{"compound": "tetragonal V2Pd2Ga", "space_group": "I4/mmm, tetragonal", "method": "GGA-PBE", "total magnetic moment per atom [μB/atom]": 0.00}
{"compound": "orthorhombic Li2MgF4", "space_group": "Pbam, orthorhombic", "method": "r²SCAN", "ΔE_f [eV atom⁻¹]": -3.42}
{"compound": "trigonal Li2Au3Sn", "space_group": "P-3m1, trigonal", "method": "r²SCAN with the coupling to phonons", "Sommerfeld constant γ from r2SCAN [mJ/(mol K²)]": 6.14}
{"compound": "double perovskite Ba2LuNbO6", "method": "r²SCAN", "volumetric mass density [g/cm^3]": 7.19, "E_hull (compound itself excluded from the hull) [meV atom⁻¹]": -85, "cohesive energy E_c [eV atom⁻¹]": 6.60}
{"compound": "RbIO3", "space_group": "Cmc21", "method": "r²SCAN", "ΔE_f [eV atom⁻¹]": -1.00}
{"compound": "LaPO4", "space_group": "P6222", "method": "r²SCAN", "volumetric mass density [g/cm^3]": 3.97, "E_hull (compound itself excluded from the hull) [meV atom⁻¹]": 36, "cohesive energy E_c [eV atom⁻¹]": 6.38, "experimental value": "LaPO4 (monazite, P21/c): density 5.08 g/cm³ (calculated from cell)"}
{"compound": "monoclinic ZrP2S7", "space_group": "C2, monoclinic", "method": "r²SCAN+rVV10", "total magnetic moment per atom [μB/atom]": 0.00}
{"compound": "PtGeS3", "space_group": "Pmma", "method": "HSE06+D3", "total magnetic moment per atom [μB/atom]": 0.00}
{"compound": "Ni3MnO4", "space_group": "I4/mmm", "method": "r²SCAN+U", "total magnetic moment per atom [μB/atom]": 0.00}
{"compound": "hexagonal NbN", "space_group": "P-62m, hexagonal", "method": "GGA-PBEsol", "smallest principal value of the phonon-limited resistivity tensor at 300 K [μΩ·cm]": 15.16, "ρ_max/ρ_min over crystal directions": 1.09, "phonon-limited electrical resistivity at 77 K from the Ziman formula [μΩ·cm]": 1.02, "temperature coefficient of the phonon-limited resistivity at 300 K [% per K]": 0.462, "electron mean free time in the Drude model at 300 K [fs]": 32.0, "ħω_p (PBEsol) [eV]": 3.13, "experimental value": "NbN (Fm-3m): plasma energy 7.17 eV (film, 295 K, Drude-Lorentz fit to published optical spectra)"}
{"compound": "rhombohedral TeI", "space_group": "R-3m, rhombohedral", "method": "r²SCAN", "cell volume per atom [Å³/atom]": 38.2, "experimental value": "TeI (P-1): volume 38.41 Å³/atom (diffraction)"}
{"compound": "cubic pyrochlore Y2Ge2O7", "method": "r²SCAN", "volumetric mass density [g/cm^3]": 5.93, "E_hull (compound itself excluded from the hull) [meV atom⁻¹]": -48, "cohesive energy E_c [eV atom⁻¹]": 6.12}
{"compound": "rock-salt CdTe", "space_group": "Fm-3m", "method": "r²SCAN+rVV10, from the optical spectrum", "ħω_p (Drude) [eV]": 3.24}
{"compound": "cubic Ir2BeSi", "space_group": "Fm-3m, cubic", "method": "anisotropic Eliashberg theory in PBEsol", "T_c (aniso. Eliashberg) [K]": 0.0}
{"compound": "hexagonal LaRh", "space_group": "P6_3/mmc, hexagonal", "method": "r²SCAN", "volumetric mass density [g/cm^3]": 8.07, "cohesive energy E_c [eV atom⁻¹]": 5.21, "electronic density of states at the Fermi level N(E_F) [per eV per atom]": 0.243}
{"compound": "rhombohedral Cs4Na3Ac7O14", "space_group": "R-3m, rhombohedral", "method": "r²SCAN", "static ε_r": 20.1}
{"compound": "tetragonal Ra2ZrSe4", "space_group": "I4/mmm, tetragonal", "method": "r²SCAN, of the electrons alone, at long wavelengths", "linear birefringence": 0.271, "refractive index (RI)": 2.725}
{"compound": "Lu2MgCd3", "space_group": "Pmm2", "method": "r²SCAN+rVV10", "spectral width of the hyperbolic region [eV]": 0.00, "chroma": 8, "lightness L*": 76, "red–green coordinate a*": 8, "yellowness (b*)": -1, "lowest principal plasma energy [eV]": 4.68}
{"compound": "CsAu3Te2", "space_group": "P-3m1", "method": "r²SCAN+rVV10 with independent particles and HSE06's gap, where absorption reaches 1 per μm", "remark": "by direct transitions alone, 0.23 eV above the indirect gap", "photon energy at which the absorption coefficient reaches 1 μm⁻¹ [eV]": 2.70}
{"compound": "orthorhombic RbSbBr4", "space_group": "Pnna, orthorhombic", "method": "r²SCAN+rVV10", "theoretical min. direct gap [eV]": 3.25}
{"compound": "Sc4Se4S", "space_group": "P-1", "method": "r²SCAN", "cell volume per atom [Å³/atom]": 21.6}
{"compound": "cristobalite-type BAsO4", "method": "r²SCAN", "ΔE_f [eV atom⁻¹]": -1.82}
{"compound": "hexagonal SrRh3B2", "space_group": "P6/mmm, hexagonal", "method": "GGA-PBEsol", "total magnetic moment per atom [μB/atom]": 0.00}
{"compound": "Na2GeBr4", "space_group": "Fmm2", "method": "r²SCAN+rVV10", "theoretical min. direct gap [eV]": 2.52}
{"compound": "orthorhombic KSbP2S6", "space_group": "P2_12_12_1, orthorhombic", "method": "r²SCAN+rVV10, for one domain at 0 K", "unsigned longitudinal piezoelectric modulus d in the c direction [pC/N]": 0.0}
{"compound": "orthorhombic Rb2(N3)(OCN)", "space_group": "Fmm2, orthorhombic", "method": "the Bethe-Salpeter equation (on r²SCAN's bands)", "BSE binding energy of the lowest singlet exciton [eV]": 3.671, "energy difference ΔE between the lowest bright exciton and the lowest singlet state [meV]": 2665, "first bright exciton's total oscillator strength [per nm³]": 0.23, "oscillator strength of the first bright exciton along its strongest polarization direction [per nm³]": 0.7, "singlet–triplet exchange splitting of the lowest exciton [meV]": 1050.2}
{"compound": "CdZn4S5", "space_group": "P3m1", "method": "Boltzmann equation in r²SCAN", "off-diagonal fraction κ_OD/κ_L at 300 K (BTE, r2SCAN) [%]": 2, "avg. lattice thermal conductivity (LTC) at 300 K with the r2SCAN meta-GGA [W/mK]": 10.93, "lattice thermal conductivity anisotropy ratio κ_max/κ_min at 300 K (BTE, r2SCAN)": 1.55, "r2SCAN BTE phonon thermal conductivity κ_ph in the direction of poorest heat conduction at 300 K [W/mK]": 8.00, "mean ratio of phonon line width to phonon frequency at 300 K (DFT-BTE, r2SCAN) [%]": 1.8}
{"compound": "SnGeI4", "space_group": "Pmm2", "method": "r²SCAN, averaged at 300 K", "⟨m_h*⟩ [m_0]": 0.54}
{"compound": "full-Heusler Ru2TiSn", "method": "r²SCAN", "volumetric mass density [g/cm^3]": 10.02, "E_hull (compound itself excluded from the hull) [meV atom⁻¹]": -137, "cohesive energy E_c [eV atom⁻¹]": 5.78}
{"compound": "tetragonal BaNi2P4", "space_group": "I4/mmm, tetragonal", "system": "wavelength: 633, thickness: 10", "method": "GGA-PBEsol", "lowest principal plasma energy [eV]": 3.46, "reflectivity R(λ = 633 nm) [%]": 45, "localised surface plasmon Q factor (−ε_1/ε_2) for 633 nm light": 0.00, "lightness L*": 71, "red–green coordinate a*": 2, "yellowness (b*)": 4}
{"compound": "tetragonal CsHS", "space_group": "P4mm, tetragonal", "method": "DFT-LDA", "1/α at 30.4 nm (TDDFT) [nm]": 130.7, "1/α at 58.4 nm (TDDFT) [nm]": 13.6, "TDDFT reflectance at 30.4 nm [%]": 0.30, "TDDFT reflectance at 58.4 nm [%]": 8.6, "1/e absorption depth at 30.4 nm normalised to that at 58.4 nm": 9.6}
{"compound": "LiRu3Al4", "space_group": "P4/mmm", "method": "r²SCAN", "electrical resistivity of a square nanowire 8 nm wide at 300 K (r2SCAN) [μΩ·cm]": 18.6}